First-principles data

formula; symmetry; system; functional; remark; result; expt.
Sr₂Ag₃In; Cm; -; DFT-PBEsol; -; atomic volume 26 Å3/atom; -
MoSTe; R3m; +1% (0001) biaxial strain; PET-OMAD-S+D3(BJ) (machine-learned potential); -; atomic volume 19 Å3/atom; -
YCl; R3̄m; -; DFT-PBEsol; doubtful: a missing or small moment may come from starting with too little spin, or none; "near-Fermi-level density of states (DOS, window half-width ≈ 0.2 eV) 1.648 states/eV per atom; mean magnitude of the group velocity on the Fermi surface 0.790 10⁵ m/s"; -
LaWN₃; Pm; -; DFT-PBEsol; -; "ρ_calc 9.501 g cm⁻³; average distance from each atom to its closest neighbor 2.017 Å; unit-cell parameter a 4.016 Å; lattice parameter b 3.921 Å; c lattice constant 4.049 Å; β (conventional cell) 90.78 degrees"; -
AlGeSb; P-3m1; -; DFT-HSE06; -; calculated energy band gap 0.0 eV; -
W₂GaP; P4mm; -; DFT (LDA); -; atomic volume 14 Å3/atom; -
LaZnGe; P6̄m2; -; DFT-PBEsol; -; atomic volume 22 Å3/atom; -
CsRb₂Na₃As₂; R3̄m; -; DFT-r2SCAN; -; atomic volume 38 Å3/atom; -
Ti3Ir; Fm-3m; -; HSE12s; doubtful: the cells may be in different spin or electronic states, so their differences needn't come from the stated change; "near-Fermi-level density of states (DOS, window half-width ≈ 0.2 eV) 1.279 states/eV per atom; mean magnitude of the group velocity on the Fermi surface 3.323 10⁵ m/s"; -
TaNb₂RuN₄; Pmm2; -; r2SCAN+SOC; -; near-Fermi-level density of states (DOS, window half-width ≈ 0.2 eV) 0.292 states/eV per atom; -
Ti₂MoPt; Fm3̄m; -; LAK; -; atomic volume 16 Å3/atom; -
BaRu2C2; I4/mmm; -; PET-OMat-S (machine-learned potential); -; "elastic constant C44 15.65 GPa; Poisson's ratio (Voigt–Reuss–Hill average) 0.313; aggregate compressional wave velocity VP 4.826 km/s; vt (polycrystal) 2.516 km/s; θD^el 326.6 K"; -
LiZrRhSn; F4̄3m; -1.5% (001) biaxial strain; DFT-PBEsol; -; atomic volume 16 Å3/atom; -
Hg4ZnS5; I-4m2; +1% uniaxial strain along [100]; DFT-PBEsol; without LO-TO splitting; ω_max(Γ) 279 1/cm; -
Nb3Mn2Fe; P4/mmm; -; DFT-r2SCAN; -; net magnetic moment μ 0.2 μB/atom; -
MgF2; Pa-3; at 4 GPa; DFT-r2SCAN; -; "minimum optical phonon frequency ω_min at the Γ point (imaginary modes negative) 124.4 1/cm; direction-averaged lattice contribution to the thermal conductivity at 300 K 12.18 W m-1 K-1; mean phonon thermal conductivity κph at 300 K, excluding phonon-isotope scattering 12.32 W m-1 K-1"; MgF2 (P42/mnm) at ambient pressure: thermal conductivity = 15.1 W/(m K) (293 K)
Na₂InScSeS₃; Pm; -; DFT-PBEsol; -; minimum optical phonon frequency ω_min at the Γ point (imaginary modes negative) 70.13 1/cm; -
Cd₃Mg₂S₃Se₂; R3m; -; DFT-PBEsol; -; calculated energy band gap 1.4 eV; -
K₃SbS₃; R3m; -; DFT-HSE06; -; calculated energy band gap 3.5 eV; -
HgZn3SSe3; Cm; -; DFT-HSE06; -; calculated energy band gap 1.6 eV; -
Cd₇S₃Te₄; Imm2; -; DFT-PBEsol; -; formation energy per atom -0.5 eV atom⁻¹; -
CaAu₂GeS₄; I222; -; evGW0@r2SCAN; -; calculated lowest direct band-gap energy E_dir 3.005 eV; -
Ag₂Cu₂TiTe₄; I4̄2m; +1.5% (001) biaxial strain, out-of-plane dimension fixed; r2SCAN0; -; calculated energy band gap 2.4 eV; -
matlockite (PbFCl); P4/nmm; -; PET-MAD-S 1.6 (machine-learned potential); -; atomic volume 21 Å3/atom; volume = 20.32 Å³/atom (diffraction)
Al₄P₃As; R3m; -; PET-OMat-S (machine-learned potential); -; "arithmetic mean of the Voigt and Reuss shear moduli 45.06 GPa; Young's modulus E in the Hill approximation 113.4 GPa; elastic constant C11 146.7 GPa; elastic constant C12 48.90 GPa; elastic constant C13 39.38 GPa; elastic constant C33 156.2 GPa"; -
In₂PSb; I4̄2d; -; DFT-HSE06; -; hole effective mass (harmonic mean over directions) 0.111 m_e; -
Hg3Zn2Te5; Imm2; -; DFT-HSE06; -; calculated energy band gap 0.7 eV; -
TaCo₂; Cmmm; -; DFT-r2SCAN; -; minimum optical phonon frequency ω_min at the Γ point (imaginary modes negative) 99.60 1/cm; -
HfSn₂Se₆; C2/m; -; vdW-DF-cx; -; formation energy per atom -0.7 eV atom⁻¹; -
Si3Sn; C2/m; -; DFT-PBEsol; -; minimum optical phonon frequency ω_min at the Γ point (imaginary modes negative) 44.26 1/cm; -
MgLa₂HfO₆; R3̄; -; PET-OMAD-S (machine-learned potential); -; minimum optical phonon frequency ω_min at the Γ point (imaginary modes negative) 55.12 1/cm; -
BaSrAg₂Ge₆; Amm2; -; DFT-PBEsol; -; calculated energy band gap 0.0 eV; -